First-principles data

## trigonal cobalt platinum telluride (Co<sub>2</sub>PtTe<sub>6</sub>) (space group P-31m)
HISS results
calculated band gap: 0.0 eV

## monoclinic ordered InAs<sub>0.375</sub>Sb<sub>0.625</sub> (space group Cm), substitutional silicon impurity at the arsenic site (Si<sub>As</sub>) (site 2 of 3), 1/9 substitution
PBEsol results
ΔE<sub>sub</sub>: 1.2 eV

## rhombohedral Ta-V-Rh compound Ta<sub>3</sub>V<sub>3</sub>Rh<sub>2</sub> (space group R32), (10-10) slab, 4.0 Å thin film
r2SCAN+SOC results
remark: doubtful: it includes the strain energy of another functional's geometry
surface energy: 2.9 J/m^2

## orthorhombic yttrium tungsten boride (YWB<sub>4</sub>) (space group Pbam)
r2SCAN results
cell parameter a: 6.033 Å
unit-cell parameter b: 11.65 Å
lattice constant c: 3.619 Å
observed: a = 6.037, b = 11.66, c = 3.598 Å (diffraction, on the paper's own axes)

## rhombohedral B<sub>2</sub>PSb (space group R3m)
PET-OMat-S+D3(BJ) (machine-learned potential) results
volume per atom: 15 Å³ per atom

## trigonal Al<sub>2</sub>In<sub>2</sub>N<sub>3</sub>P (space group P3m1), (11-20) slab, 6.8 Å thin film
r2SCAN+SOC results
electron affinity: 4.0 eV

## CdGeAsP (space group I212121)
LDA results
formation enthalpy: -0.1 eV atom⁻¹

## tetragonal Ta-Ni-Ga compound TaNiGa (space group I4mm)
r2SCAN-L results
average DOS within approximately ±0.2 eV of the Fermi level: 0.515 states/eV per atom
mean carrier speed at the Fermi energy: 4.719 10⁵ m/s

## hexagonal scandium germanide (Sc<sub>5</sub>Ge<sub>3</sub>) (space group P6<sub>3</sub>/mcm), substitutional sodium impurity at the germanium site (Na<sub>Ge</sub>), 1/12 substitution
PBEsol results
average DOS within approximately ±0.4 eV of the Fermi level: 0.787 states/eV per atom

## TiTaAlC (space group P-6m2), S substituting for C, 1 in 8
LDA results
average DOS within approximately ±0.4 eV of the Fermi level: 0.401 states/eV per atom

## cubic Hf-Fe-Pt-Al compound HfFePtAl (space group F-43m), neutral hafnium vacancy (V<sub>Hf</sub>), supercell of 32 atoms
PBEsol results
average DOS within approximately ±0.4 eV of the Fermi level: 0.625 states/eV per atom
spin polarization P close to the Fermi level: -13.37 %
M<sub>tot</sub> per cell: 11.14 μB
largest on-site spin moment: 2.225 μB

## tetragonal ordered CdS<sub>0.5</sub>Se<sub>0.5</sub> (space group I4<sub>1</sub>/amd), (110) slab, 7.8 Å thin film
HSE06 results
remark: doubtful: this k-mesh is coarse for a metal
ionization potential (IP): 5.6 eV

## orthorhombic perovskite lanthanum gallate, substitutional strontium impurity at the lanthanum site (Sr<sub>La</sub>), 1/8 substitution
PBEsol results
remark: doubtful: the moment doesn't fit the electron count, so bands are partly filled on this k-mesh
calculated widest band gap in the vicinity of the Fermi level: 3.644 eV
calculated HOMO-LUMO gap: 0.000 eV
observed: undoped LaGaO3 (orthorhombic perovskite, Pnma): band gap = 4.4 eV

## Ti2RuCoSi2 (space group Pmn21), (100) surface, 7.6 Å film
LDA results
remark: doubtful: it includes the strain energy of another functional's geometry
surface energy: 2.8 J/m^2

## trigonal lanthanum bismuth sulfide (La<sub>3</sub>Bi<sub>2</sub>S) (space group P-3m1), (11-20) slab, 4.5 Å thin film
r2SCAN+SOC results
work function: 2.9 eV

## tetragonal V-Mo-Au compound V<sub>2</sub>MoAu (space group P4/mmm)
HSE06 results
average DOS within approximately ±0.4 eV of the Fermi level: 0.815 states/eV per atom

## tetragonal Y-Sc-Cu compound Y<sub>2</sub>ScCu<sub>3</sub> (space group P4/mmm), (101) slab, 12.7 Å thin film
SG4 results
average DOS within approximately ±0.2 eV of the Fermi level: 0.719 states/eV per atom

## tetragonal Cu<sub>2</sub>SrB<sub>2</sub>O<sub>6</sub> (space group I4/mcm), substitutional aluminum impurity at the boron site (Al<sub>B</sub>), 1/8 substitution
HSE06 results
remark: not the ground state; doubtful: two programs disagree under PBEsol
calculated HOMO-LUMO gap: 3.320 eV
M<sub>tot</sub> per cell: 8 μB

## trigonal Y-Pd-In compound Y<sub>3</sub>Pd<sub>2</sub>In<sub>3</sub> (space group P31m), neutral yttrium-on-indium antisite (Y<sub>In</sub>), supercell of 24 atoms
r2SCAN results
average DOS within approximately ±0.4 eV of the Fermi level: 0.550 states/eV per atom

## tetragonal Fe-Co-Al compound FeCo<sub>4</sub>Al<sub>3</sub> (space group P4/mmm), (110) slab, 8.0 Å thin film
PET-OMat-S (machine-learned potential) results
surface energy: 2.2 J/m^2

## monoclinic AlIn<sub>5</sub>As<sub>3</sub>PSb<sub>2</sub> (space group Pm)
r2SCAN results
formation enthalpy: -0.3 eV atom⁻¹

## tetragonal dilithium tetraborate (space group I4<sub>1</sub>cd), substitutional fluorine impurity at the oxygen site (F<sub>O</sub>) (site 3 of 4), 1/28 substitution
r2SCAN results
M<sub>tot</sub> per cell: 1 μB
largest on-site spin moment: 0.160 μB

## monoclinic ordered In<sub>0.5</sub>Ga<sub>0.5</sub>P (space group Cm), (010) slab, 4.0 Å thin film
r2SCAN+SOC results
calculated band gap: 2.1 eV
observed: bulk In0.5Ga0.5P (alloy, F-43m): band gap = 1.9 eV (295 K)

## orthorhombic barium palladium boride (BaPd<sub>4</sub>B) (space group Pnma), neutral palladium self-interstitial (Pd<sub>i</sub>), 24-atom supercell, referenced to the pure elements
PET-OMat-S (machine-learned potential) results
formation energy: 2.5 eV